Calculated properties

When the silver manganese vanadium oxide Ag2MnV3O8 [R3m] is calculated with SevenNet-0 (machine-learned potential) (remark: not the ground state), the mean atomic volume is 12.7 Å³ per atom.

When Ti4InAlC2 [P-6m2] (+1.5% biaxial strain in the (0001) plane) is calculated with DFT-PBEsol, the mean atomic volume is 14.5 Å³ per atom.

When cubic BaBiO3 [Fm-3m] is calculated with DFT (LDA), the electronic DOS in a window of about ±0.2 eV centered on the Fermi energy is 0.119 states/eV per atom.

When GeBi2Se2Te2 [R-3m] is calculated with SevenNet-l3i5 (machine-learned potential) (remark: doubtful: it relaxed to a cell whose proportions differ from the given one's by over 8%), the mean atomic volume is 30.0 Å³ per atom.

We ran PET-MAD-S 1.6 (machine-learned potential) on ordered Ge0.75Si0.25 [P-4m2] and found that its Voigt–Reuss–Hill shear modulus is 42.00 GPa, its VRH Young's modulus is 105.2 GPa, its c11 is 133.6 GPa, its c12 is 28.98 GPa, its c13 is 49.84 GPa and its c33 is 111.0 GPa.

When the strontium copper oxide Sr2CuO3 [Immm] (+1.5% strain along the [010] axis, no transverse cell relaxation) is calculated with DFT-PBE (remark: doubtful), the uniaxial stress (tension positive) is 2.614 GPa.

When GeSc2Te4 [I-4m2] is calculated with MACE-MPA-0 (machine-learned potential), the mean atomic volume is 29.6 Å³ per atom.

We ran DFT-PBEsol on the barium zirconium telluride BaZrTe3 [Pnma] and found that its lowest zone-center optical phonon frequency (negative if imaginary) is 31.62 cm-1.

When TiNb2CN2 [P3m1] (+1.2% [11-20] uniaxial strain) is calculated with DFT-r2SCAN, the a-axis lattice constant is 3.089 angstrom, the unit-cell edge length c is 7.635 angstrom, the density is 7.155 g cm⁻³, the mean NN distance is 2.175 angstrom, the minimum distance from Nb to its nearest neighbors is 2.192 angstrom and the longest Nb bond length in the first coordination shell is 2.235 angstrom.

When NaReO4 [I41/a] (+2.4% biaxial strain in the (001) plane) is calculated with r²SCAN+rVV10 (remark: doubtful), the reciprocal of the direction-averaged inverse hole effective mass is 3.324 m_e.

When W4S5Se3 [P3m1] (-0.5% biaxial strain in the (0001) plane) is calculated with vdW-DF-cx, the reciprocal of the direction-averaged inverse hole effective mass is 0.857 m_e.

We ran DFT-PBEsol on the yttrium scandium indium nitride YSc2In2N5 [Imm2] (+0.8% biaxial strain parallel to (001)) (remark: without LO-TO splitting) and found that its top zone-centre optical mode is 588 cm-1.

We ran SevenNet-0 (machine-learned potential) on the Pd-Pt-Ni compound PdPtNi2 [P2/m] (remark: without LO-TO splitting) and found that its top zone-centre optical mode is 242 cm-1.

When Pb2ZrGeN4 [Cm] (-2% biaxial strain parallel to (100)) is calculated with DFT-PBEsol, the calculated bandgap is 1.58 eV.

We ran DFT-PBE on ordered Ga0.75Al0.25P [Cm] (+3% biaxial strain parallel to (001)) and found that its average electron effective mass is 0.17 m_e.

When Al2TeO6 [P42/mnm] is calculated with HSE06@PBE, the calculated bandgap is 3.58 eV.

We ran DFT-PBE on the zirconium tungsten carbide ZrWC2 [R-3m] and found that its electronic DOS in a window of about ±0.2 eV centered on the Fermi energy is 0.293 states/eV per atom and its mean Fermi velocity ⟨vF⟩ is 5.845 10⁵ m/s.

When B2 AuZn [Pm-3m] (+2% biaxial strain in the (001) plane) is calculated with PET-MAD-S 1.6 (machine-learned potential), the mean atomic volume is 15.7 Å³ per atom. In the lab, unstrained AuZn (Pm-3m) shows a volume of 16.23 Å³/atom (diffraction).

We ran DFT-PBEsol on In [Im-3m] and found that its electronic DOS in a window of about ±0.2 eV centered on the Fermi energy is 0.465 states/eV per atom, its mean Fermi velocity ⟨vF⟩ is 14.98 10⁵ m/s, its c11 is 41.40 GPa, its c12 is 44.07 GPa and its c44 is 11.10 GPa.

We ran optB88-vdW on ThSbSe [P4/nmm] (remark: doubtful: it includes the strain energy of another functional's geometry) and found that its E_form is -1.31 eV atom⁻¹.

We ran DFT-PBEsol on Mg7ZnSe8 [Cmmm] and found that its average electron effective mass is 0.26 m_e.

We ran DFT (LDA) on the barium calcium titanium oxide BaCaTi2O6 [P4/mmm] and found that its E_form is -3.47 eV atom⁻¹.

We ran DFT (LDA) on the lithium beryllium arsenide LiBeAs [P4/nmm] and found that its average electron effective mass is 0.31 m_e.

When the yttrium oxide Y2O3 [R-3c] (at the lattice parameters of In2O3) is calculated with DFT-PBEsol, the lowest zone-center optical phonon frequency (negative if imaginary) is 161.5 cm-1.

When rhombohedral BaTiO3 [R3m] (-1.2% biaxial strain parallel to (0001)) is calculated with r²SCANh, the calculated bandgap is 3.69 eV. In the lab, unstrained BaTiO3 (perovskite) shows a band gap of 3.4 eV (thermal gap (electron-hole ionisation enthalpy), extrapolated to 0 K).

We ran PBE+D3(BJ) on the zinc indium selenide ZnIn2Se4 [Fmm2] and found that its calculated bandgap is 0.85 eV. When ZnIn2Se4 (defect chalcopyrite, I-4) is measured, the band gap is 1.82 eV (photoelectric).

When Ta2W3S5Se5 [Cm] is calculated with r²SCAN+SOC (remark: doubtful: it includes the strain energy of another functional's geometry), the E_form is -0.86 eV atom⁻¹.

We ran PET-MAD-S 1.6+D3(BJ) (machine-learned potential) on WMo3S3Se5 [P3m1] and found that its mean atomic volume is 19.5 Å³ per atom.

When CuAu-ordered InGaP2 [P-4m2] is calculated with DFT-PBEsol, the a-axis lattice constant is 3.988 angstrom, the unit-cell edge length c is 5.690 angstrom, the density is 4.522 g cm⁻³ and the mean NN distance is 2.417 angstrom.

We ran DFT (LDA) on rutile HfO2 [P42/mnm] (ε_biax = +3% in the (001) plane, all other strains zero) and found that its calculated bandgap is 3.65 eV. Experimentally, unstrained HfO2 (P21/c) has a band gap of 5.9 eV.

We ran DFT-PBEsol on the titanium niobium oxide TiNbO4 [I-4m2] (pressurized to 5 GPa) and found that its DOS(EF) is 0.656 states/eV per atom.

We ran GFN1-xTB (tight binding) on Ge2Si3 [R3m] (+3% biaxial strain in the (0001) plane) (remark: doubtful: the gap is so narrow that the bands may be inverted) and found that its reciprocal of the direction-averaged inverse hole effective mass is 0.307 m_e.